Computed values

According to DFT-r2SCAN, wulfenite (lead molybdate) has a directionally averaged lattice thermal conductivity κL at 300 K of 1.307 W m-1 K-1, a phonon thermal conductivity perpendicular to the c-axis at 300 K of 1.382 W m-1 K-1, a c-axis lattice thermal conductivity at 300 K of 1.158 W m-1 K-1 and an average κL at 300 K (isotopically pure) of 1.311 W m-1 K-1. Experimentally, PbMoO4 (I41/a) has a thermal conductivity of 1.5 W/(m K) (same along a and c), a thermal conductivity of 1.5 W/(m K) (295 K, quoted from Pinnow et al.) and a thermal conductivity of 1.5 W/(m K) (along c). According to PET-OMat-S (machine-learned potential), ZnCdTe2 (space group P-4m2) ((1+1) SL) has a directionally averaged lattice thermal conductivity κL at 300 K of 5.833 W m-1 K-1, a phonon thermal conductivity perpendicular to the c-axis at 300 K of 6.015 W m-1 K-1, a c-axis lattice thermal conductivity at 300 K of 5.468 W m-1 K-1 and an average κL at 300 K (isotopically pure) of 5.965 W m-1 K-1. Experiment gives Cd0.5Zn0.5Te (alloy, F-43m) a thermal conductivity of 2.473 W/(m K) (295 K, photopyroelectric diffusivity and effusivity). According to PET-MAD-S 1.6 (machine-learned potential), ZnHg3Te4 (space group P-43m) has a directionally averaged lattice thermal conductivity κL at 300 K of 1.081 W m-1 K-1 and an average κL at 300 K (isotopically pure) of 1.083 W m-1 K-1. According to DFT-r2SCAN, Mg2ZnAs2 (space group P3m1) has a directionally averaged lattice thermal conductivity κL at 300 K of 1.823 W m-1 K-1, a phonon thermal conductivity perpendicular to the c-axis at 300 K of 2.112 W m-1 K-1, a c-axis lattice thermal conductivity at 300 K of 1.244 W m-1 K-1 and an average κL at 300 K (isotopically pure) of 1.840 W m-1 K-1. According to PET-MAD-S 1.6 (machine-learned potential), 8H-silicon carbide has a directionally averaged lattice thermal conductivity κL at 300 K of 336.4 W m-1 K-1, a phonon thermal conductivity perpendicular to the c-axis at 300 K of 374.8 W m-1 K-1, a c-axis lattice thermal conductivity at 300 K of 259.6 W m-1 K-1 and an average κL at 300 K (isotopically pure) of 371.6 W m-1 K-1. In experiments on SiC (4H, P63mc), the thermal conductivity is 345 W/(m K) (single crystal, along c, 300 K, semi-insulating). In experiments on SiC (6H, P63mc), the thermal conductivity is 4.9 W/(cm K), or 490 W/(m K) (298 K) and the thermal conductivity is 490 W/(m K) (single crystal, in the basal plane, 300 K, high purity). According to PET-OMAD-S (machine-learned potential), Ca4SSe3 (space group P4/mmm) has a directionally averaged lattice thermal conductivity κL at 300 K of 11.34 W m-1 K-1, a phonon thermal conductivity perpendicular to the c-axis at 300 K of 12.22 W m-1 K-1, a c-axis lattice thermal conductivity at 300 K of 9.576 W m-1 K-1 and an average κL at 300 K (isotopically pure) of 11.91 W m-1 K-1. At the DFT-r2SCAN level, CsNaCd2P2 (space group P-3m1) shows a directionally averaged lattice thermal conductivity κL at 300 K of 0.850 W m-1 K-1, a phonon thermal conductivity perpendicular to the c-axis at 300 K of 1.072 W m-1 K-1, a c-axis lattice thermal conductivity at 300 K of 0.406 W m-1 K-1 and an average κL at 300 K (isotopically pure) of 0.852 W m-1 K-1. At the PET-OMat-S (machine-learned potential) level, SrCaSSe (space group R3m) shows a directionally averaged lattice thermal conductivity κL at 300 K of 5.070 W m-1 K-1, a phonon thermal conductivity perpendicular to the c-axis at 300 K of 5.004 W m-1 K-1, a c-axis lattice thermal conductivity at 300 K of 5.204 W m-1 K-1 and an average κL at 300 K (isotopically pure) of 5.181 W m-1 K-1. According to PET-OMat-S (machine-learned potential), MgZn2O3 (space group Cmc21) has a directionally averaged lattice thermal conductivity κL at 300 K of 24.71 W m-1 K-1 and an average κL at 300 K (isotopically pure) of 26.20 W m-1 K-1. According to DFT-PBEsol, Li2GeF6 (lithium hexafluorogermanate) (space group P-31m) (remark: doubtful: two programs disagree under PBEsol) has a directionally averaged lattice thermal conductivity κL at 300 K of 3.033 W m-1 K-1, a phonon thermal conductivity perpendicular to the c-axis at 300 K of 2.688 W m-1 K-1 and an average κL at 300 K (isotopically pure) of 3.046 W m-1 K-1. According to PET-MAD-S 1.6 (machine-learned potential), Al6PAs5 (space group C222) ((001) biaxial strain, ε = +1.5%) has a directionally averaged lattice thermal conductivity κL at 300 K of 49.30 W m-1 K-1 and an average κL at 300 K (isotopically pure) of 49.30 W m-1 K-1. At the PET-OMat-S+D3(BJ) (machine-learned potential) level, MgZn2Te3 (space group Cmc21) shows a directionally averaged lattice thermal conductivity κL at 300 K of 9.099 W m-1 K-1 and an average κL at 300 K (isotopically pure) of 9.390 W m-1 K-1. At the PET-MAD-S 1.6+D3(BJ) (machine-learned potential) level, AlBAs2 (space group R3m) ((0001) biaxial strain, ε = +1%) shows a directionally averaged lattice thermal conductivity κL at 300 K of 79.15 W m-1 K-1, a phonon thermal conductivity perpendicular to the c-axis at 300 K of 76.10 W m-1 K-1, a c-axis lattice thermal conductivity at 300 K of 85.25 W m-1 K-1 and an average κL at 300 K (isotopically pure) of 80.01 W m-1 K-1. At the DFT-PBEsol level, BaSrF2Br2 (space group P4mm) (remark: doubtful: two programs disagree under PBEsol) shows a directionally averaged lattice thermal conductivity κL at 300 K of 1.727 W m-1 K-1, a phonon thermal conductivity perpendicular to the c-axis at 300 K of 2.016 W m-1 K-1, a c-axis lattice thermal conductivity at 300 K of 1.149 W m-1 K-1 and an average κL at 300 K (isotopically pure) of 1.733 W m-1 K-1. According to PET-OMat-S+D3(BJ) (machine-learned potential), PbSb2O6-type calcium metaantimonate ((0001) biaxial strain, ε = -3%) has a directionally averaged lattice thermal conductivity κL at 300 K of 12.03 W m-1 K-1, a phonon thermal conductivity perpendicular to the c-axis at 300 K of 14.57 W m-1 K-1, a c-axis lattice thermal conductivity at 300 K of 6.951 W m-1 K-1 and an average κL at 300 K (isotopically pure) of 12.17 W m-1 K-1. According to DFT-r2SCAN, MgO2 (magnesium peroxide) (space group Pnnm) has a directionally averaged lattice thermal conductivity κL at 300 K of 45.00 W m-1 K-1 and an average κL at 300 K (isotopically pure) of 47.61 W m-1 K-1.